DFT results

Measurements on Pd (Fm-3m) find a volume of 14.71 Å³/atom (diffraction). When Pd (Fm-3m) is calculated with WC, the V/N is 14.7 Å³/atom.

Experimentally, SiO2 (P41212) has a volume of 14.40 Å³/atom (338 K, diffraction). When low cristobalite (SiO₂) is calculated with GGA-PBE, the V/N is 15.4 Å³/atom.

We ran GGA-PBE on RuV₂WO₁₀ (No. 31) and found that its V/N is 15.9 Å³/atom.

We ran GGA-PBEsol on YInAlN₃ (No. 38) and found that its V/N is 12.3 Å³/atom.

When NiCu₅ (No. 123) is calculated with GGA-PBEsol, the V/N is 11.2 Å³/atom.

We ran r2SCAN meta-GGA on InSc₃AlN₅ (No. 8) and found that its V/N is 11.1 Å³/atom.

When ScBi₂TiO₆ (No. 146) is calculated with GGA-PBE, the V/N is 13.3 Å³/atom.

We ran GGA-PBEsol on CuAu-ordered In₀.₅Ga₀.₅Sb (No. 115) (-2.4% uniaxial strain along [100]) and found that its V/N is 31.2 Å³/atom.

We ran GGA-PBEsol on HfNb (No. 166) and found that its V/N is 19.7 Å³/atom.

We ran AM05 on ordered GaTe₀.₅S₀.₅ (No. 123) (at 2 GPa) and found that its V/N is 20.6 Å³/atom.

In the lab, unstrained SnO2 (P42/mnm) shows a volume of 11.92 Å³/atom (diffraction). We ran DFT-LDA on rutile SnO2 (P42/mnm) (-0.8% biaxial strain in the (001) plane) and found that its V/N is 11.6 Å³/atom.

We ran PBE+D3(BJ) on VSnS4 (P3m1) (spins ferromagnetic) and found that its V/N is 19.8 Å³/atom.

We ran GGA-PBEsol on SnPb2CGe2 (I-4m2) and found that its V/N is 25.9 Å³/atom.

We ran GGA-PBEsol on L12 CuPt₃ (No. 221) and found that its V/N is 14.2 Å³/atom.

We ran revPBE+D3(BJ) on ordered Ge₀.₅Si₀.₅O₂ (No. 65) and found that its V/N is 8.7 Å³/atom.

When SrPbHf₂O₆ (No. 123) is calculated with SCAN, the V/N is 13.8 Å³/atom.